AlPb5S2Se2Te2 (space group Cm), well-separated dopants
functional: GGA-PBE
remark: doubtful: it includes the strain energy of another functional's geometry
pair interaction energy E_int (negative values indicate attraction): 0.202 eV

LaYTa2O8 (space group C2)
functional: MACE-MPA-0 (machine-learned potential)
V/N: 13 Å³/atom

BaSrHfSnO6 (space group P2/m)
functional: r²SCAN
remark: doubtful
harmonic average of the effective mass of holes over crystal directions: 1.176 m₀

NbSTe (space group R3m)
functional: PBE+D3(BJ)
V/N: 22 Å³/atom

Ti4AlCN2 (space group P3m1)
functional: PET-OMat-S (machine-learned potential)
elastic stiffness coefficient c44: 136.4 GPa
VRH Poisson's ratio: 0.213

ferroelectric LiNbO3 (space group R3c), (11-20) surface, 10.4 Å film
functional: HSE06@PBE
ionization potential: 7.9 eV

Nb2CAl (space group R-3m), Ga substituting for Al, 25% Ga
functional: GGA-PBEsol
mean density of states in a window of roughly ±0.4 eV centred on EF: 0.522 states/eV per atom

NaGeTaO5 (space group C2/c)
functional: GGA-PBEsol
a-axis length: 6.870 Å
b: 8.934 Å
c-axis lattice parameter: 7.436 Å
ρ_calc: 5.726 g cm⁻³
average nearest-neighbor distance: 1.875 Å
∠(a, c) of the conventional cell: 115.0 °
experimental value: a = 6.843, b = 8.916, c = 7.417 Å (diffraction structure determination, on the paper's own axes)

tungstenite (tungsten(IV) sulfide) (space group P63/mmc), two-dimensional structure, 4L
functional: HSE06@PBE
calculated bandgap: 1.6 eV
experimental value: WS2 (2H monolayer, P63/mmc): optical gap 2.02 eV (monolayer, film, 80 K, photoluminescence)

MnP-type platinum monosilicide
functional: DFT-LDA
mean density of states in a window of roughly ±0.2 eV centred on EF: 0.221 states/eV per atom

dinickel boride (Ni2B) (space group I4/mcm), (101) face, 6.4-Å-thick slab
functional: GGA-PBE
mean density of states in a window of roughly ±0.2 eV centred on EF: 0.651 states/eV per atom

YInAl2O6 (space group R32)
functional: SevenNet-l3i5 (machine-learned potential)
formation enthalpy: -2.7 eV per atom

B2 TiZn (space group Pm-3m), point defect Zn_Ti[0], 32-atom host supercell, Ti-rich regime
functional: GGA-PBEsol
E_form: 1.0 eV

(111)-oriented Ca2OsH6 surface (space group Fm-3m), 4.1-Å-thick slab
functional: GGA-PBE
remark: doubtful: it includes the strain energy of another functional's geometry
surface energy per unit area: 0.5 J/m2

aluminum monophosphide (AlP) (space group Imm2), point defect V_Al[0], -1% biaxial (110) strain, 32-atom supercell, Al-rich conditions
functional: GGA-PBE
remark: doubtful: it includes the strain energy of another functional's geometry
E_form: 5.0 eV

carborundum (SiC) (space group P3m1)
functional: r2SCAN+D3(BJ)
calculated width of the largest electronic gap close to EF: 2.123 eV
calculated energy of the lowest unoccupied state relative to the highest occupied state: 2.123 eV
experimental value: SiC (4H, P63mc): band gap 3.2 eV (298 K)

fluorite-type CoSi2 (space group Fm-3m), (110) surface, 9.5 Å film
functional: WC
mean density of states in a window of roughly ±0.2 eV centred on EF: 0.579 states/eV per atom

Pt3SSe5 (space group P3m1), point defect V_Pt[0] (site 2 of 3), 36-atom simulation cell
functional: PBE+D3(BJ)
avg. 1NN radial relaxation around the defect (+ outward, − inward): 0.044 Å
maximum host-atom displacement: 0.197 Å

LaSnPb2 (space group P4/mmm)
functional: GGA-PBE
bulk modulus B0: 49 GPa

(11-20)-oriented ordered CaSe0.5Te0.5 surface (space group R3m), 9.5-Å-thick slab
functional: WC
ionization potential: 5.2 eV

(100)-oriented Y2AlSnGe2 surface (space group C2/m), 5.2-Å-thick slab
functional: GGA-PBE
average nearest-neighbor distance: 2.945 Å
vertical distance between the film's topmost and bottommost nuclei: 3.108 Å
smallest interatomic separation: 2.921 Å

B20 NiSi (space group P213)
functional: GGA-PBEsol
a-axis length: 4.476 Å
ρ_calc: 6.426 g cm⁻³
average nearest-neighbor distance: 2.347 Å
smallest interatomic separation: 2.347 Å
experimental value: NiSi (Pnma): density 5.99 g/cm³

gallium monosulfide (GaS), two-dimensional structure
functional: GGA-PBE
EA: 3.8 eV

LiAgReI6 (space group R3), two-dimensional structure, thickness 1 layer
functional: optB88-vdW
calculated bandgap: 0.4 eV